Simulation summary

[PBEsol+SOC] Mn3Ge [Fm-3m]: average DOS within approximately ±0.2 eV of the Fermi level = 0.975 states/eV per atom, highest spin moment of any atom = 2.814 μ_B, max. abs. orbital moment on a single atom = 0.017 μ_B [measured: Mn3Ge (P63/mmc): ordered moment 2.5 μB (for Mn, roughly, at 100 K, by neutron diffraction, on a powder)]
[GGA-PBEsol] Ru3Pt2Ni [P4/mmm], -0.75% biaxial strain in the (100) plane: mean atomic volume = 13.3 Å^3/atom